DFT (PBE) run on tetragonal TiPbO3, +1.5% (001) biaxial strain, out-of-plane dimension fixed (remark: doubtful: it relaxed to a cell whose proportions differ from the given one's by over 8%) finished: hole effective mass mh* harmonically averaged over directions = 0.642 m0, strain energy = 4.282 meV per atom, mean in-plane normal stress in the tension-positive convention = 3.505 GPa
DFT (LDA) run on Pb2Cd4S3Se3 (P3m1) finished: hole effective mass mh* harmonically averaged over directions = 1.051 m0
DFT (r2SCAN) run on Zn3CdSe2Te2 (Pm) (remark: doubtful) finished: hole effective mass mh* harmonically averaged over directions = 0.487 m0
GLLB-SC run on Sn2Ge2Se5S3, sheet, -2.4% biaxial strain in its plane finished: hole effective mass mh* harmonically averaged over directions = 0.368 m0
DFT (PBE) run on NbLiS3 (R3c), biaxially strained by -4.5% in the (0001) plane finished: hole effective mass mh* harmonically averaged over directions = 0.589 m0, strain energy = 23.11 meV per atom, mean in-plane normal stress in the tension-positive convention = -4.364 GPa
DFT (PBEsol) run on ordered Ge0.25Si0.75O2 (C2), +1% (001) biaxial strain, out-of-plane dimension fixed finished: hole effective mass mh* harmonically averaged over directions = 2.262 m0
DFT (r2SCAN) run on La2GeSiO7 (Cm) (remark: doubtful) finished: hole effective mass mh* harmonically averaged over directions = 1.641 m0
PW91 run on NbLuO4 (P-4m2), external pressure of 16 GPa finished: hole effective mass mh* harmonically averaged over directions = 1.316 m0
DFT (PBEsol) run on ordered Ga0.625Al0.375N (Cm), +1.5% uniaxial deformation along [001] finished: hole effective mass mh* harmonically averaged over directions = 0.537 m0, strain energy = 2.237 meV per atom, axial stress under uniaxial loading (tensile positive) = 4.455 GPa
DFT (PBE) run on NbScO4 (Cmmm), sheared by +2.4% between the [100] and [001] axes finished: hole effective mass mh* harmonically averaged over directions = 2.017 m0
DFT (r2SCAN) run on Al2CoO4 (Fd-3m) finished: hole effective mass mh* harmonically averaged over directions = 4.142 m0, highest spin moment of any atom = 2.524 Bohr magnetons; vs observed: ordered moment = 1.9 μB (spinel, for Co, 3 K, neutron powder diffraction)
DFT (PBEsol) run on Cd5MgSe3Te3 (P3m1), -0.5% uniaxial deformation along [0001] finished: hole effective mass mh* harmonically averaged over directions = 0.180 m0, strain energy = 0.165 meV per atom, axial stress under uniaxial loading (tensile positive) = -0.260 GPa
r²SCAN+D3(BJ) run on NbBr5 (I4/m) finished: hole effective mass mh* harmonically averaged over directions = 2.016 m0
DFT (PBE) run on GaAlO3 (R3c), biaxially strained by +1.2% in the (0001) plane finished: hole effective mass mh* harmonically averaged over directions = 1.674 m0, strain energy = 4.006 meV per atom, mean in-plane normal stress in the tension-positive convention = 5.792 GPa
DFT (r2SCAN) run on ZrSiO4 (I41/amd), +1% biaxial strain in the (100) plane finished: hole effective mass mh* harmonically averaged over directions = 2.318 m0, strain energy = 3.348 meV per atom, mean in-plane normal stress in the tension-positive convention = 5.197 GPa
r²SCAN+D3(BJ) run on Al6GaN7 (R3m), biaxially strained by +1.5% in the (0001) plane finished: hole effective mass mh* harmonically averaged over directions = 0.753 m0
DFT (PBEsol) run on Hf2SrBaO6 (P4/mmm), +2% uniaxial deformation along [001] (remark: doubtful) finished: hole effective mass mh* harmonically averaged over directions = 1.236 m0
DFT (r2SCAN) run on GaBiO4 (P3121), -1.5% biaxial strain in the (0001) plane (remark: doubtful) finished: hole effective mass mh* harmonically averaged over directions = 2.477 m0
DFT (PBEsol) run on ordered Ga0.5Al1.5O3 (Cm), -0.8% uniaxial deformation along [001] finished: hole effective mass mh* harmonically averaged over directions = 3.863 m0, strain energy = 0.578 meV per atom, axial stress under uniaxial loading (tensile positive) = -2.189 GPa
DFT (LDA) run on cubic BaTiO3 (Pm-3m) (remark: doubtful) finished: hole effective mass mh* harmonically averaged over directions = 1.140 m0
DFT (r2SCAN) run on TaPO5 (C2/c), lattice parameters set to VPO5 values (remark: doubtful) finished: hole effective mass mh* harmonically averaged over directions = 1.132 m0
DFT (LDA) run on Sc2LaAlO6 (R3), at 6 GPa finished: hole effective mass mh* harmonically averaged over directions = 1.881 m0
DFT (PBE) run on Sc3Ga2AlN6 (P3m1) (remark: doubtful) finished: hole effective mass mh* harmonically averaged over directions = 6.258 m0
DFT (r2SCAN) run on InS, sheet, +1% biaxial strain in its plane finished: hole effective mass mh* harmonically averaged over directions = 0.518 m0
RPBE run on scheelite-type HfGeO4, -1.5% uniaxial deformation along [100] finished: hole effective mass mh* harmonically averaged over directions = 1.361 m0
DFT (PBE) run on Mg3Cd4SeTe6 (R3m) finished: hole effective mass mh* harmonically averaged over directions = 0.315 m0
AM05 run on TlKH4N2 (Pm) finished: hole effective mass mh* harmonically averaged over directions = 0.559 m0
revPBE run on TaLaBa2O6 (C2/m) (remark: doubtful) finished: hole effective mass mh* harmonically averaged over directions = 2.005 m0
DFT (PBEsol) run on LuAlSi2O7 (C2/c), on the lattice of LuScSi2O7 (remark: doubtful) finished: hole effective mass mh* harmonically averaged over directions = 2.320 m0
optB88-vdW run on AlGa2N3 (Immm), -1% uniaxial deformation along [001] finished: hole effective mass mh* harmonically averaged over directions = 0.575 m0
mBJ run on Cd2RbCsF6 (Fm-3m), -1% uniaxial deformation along [111] (remark: doubtful) finished: hole effective mass mh* harmonically averaged over directions = 1.232 m0
rVV10 run on SnGe3TeSe3 (Pm), +2.4% biaxial strain in the (001) plane finished: hole effective mass mh* harmonically averaged over directions = 0.504 m0